At the DFT (LDA) level, a two-dimensional crystal of BN (P-6m2) (3-layer slab) shows a computed energy band gap of 4.33 eV. When BN (P-6m2) is measured, the optical gap is 5.83 eV (film, 1 layer, UV-vis absorption).
At the r2SCAN+D3(BJ) level, the neutral Ag_{Cd} defect in CdAg3 (P63/mmc) (supercell size: 24 atoms, chemical potential limit: Ag-rich) (remark: doubtful: it includes the strain energy of another functional's geometry) shows an energy of formation of 0.04 eV.